Crystal; Symmetry; Case; Theory; Remark; Result; experimental value
O26 Sr27; Fm3̄m, #225; -; HSE06; -; V/N 17.6 Å³ per atom; -
Fe2 Ge1 Mn1; P2₁/m, #11; -; r2SCAN; -; "maximum magnetic moment on an individual atom 3.32 μ_B; magnetisation μ0M 1.95 T; magnitude of the spin polarisation P at the Fermi energy 24 %; E(lowest non-FM order) − E(FM) 41 meV per magnetic atom"; Fe2 Ge1 Mn1 (hexagonal DO19, P63/mmc): saturation moment per atom = 1.255 μB (5 K, vibrating sample magnetometry)
B2 O4 Ra1; Pbcn, #60; -; r²SCAN+rVV10; -; V/N 14.8 Å³ per atom; -
F3 Ir1 N3(011) slab; P2₁2₁2₁, #19; -; r2SCAN; -; r2SCAN molecular adsorption energy of H₂ -1.33 eV; -
Ge2 Ho1 Na1 Te4; Pm, #6; -; r²SCAN+rVV10; -; formation energy -0.78 eV per atom; -
La1 Nd1 O3; Pna2₁, #33; -; PBE0; 4f moments left out; total magnetic moment per atom 0.00 Bohr magnetons per atom; -
Cs1 Sb1 Sr1(001) slab; P4/nmm, #129; -; r²SCAN+rVV10; -; "ionization potential (semilocal DFT) 2.49 eV; electron affinity (semilocal DFT) 0.54 eV"; -
Ag2 O7 Te2; Imma, #74; -; r2SCAN; -; "D_calc 6.84 g cm⁻³; energy above the convex hull of competing phases -1 meV atom⁻¹; cohesion energy 3.51 eV per atom; electronic density of states at the Fermi level N(EF) 0.09 per eV per atom"; -
Ba2 K6 Pt15; R3̄m, #166; -; r2SCAN; -; computed energy gap 0.00 eV; -
Fe1 Ga3 O6(100) slab; P2₁/m, #11; slab: large; the study of adsorption in HSE06 (starting from r²SCAN's structures); -; adsorption energy E_ads of OH calculated with the HSE06 hybrid functional 2.52 eV; -
SrLa2Y5NiBi6S2; R3m; (10-116) surface; RPBE; -; RPBE adsorption energy of H -0.06 eV; -
Cl8 In2 V3; R3̄m, #166; -; r²SCAN+rVV10; -; "G 8 GPa; modulus of elasticity 21 GPa"; -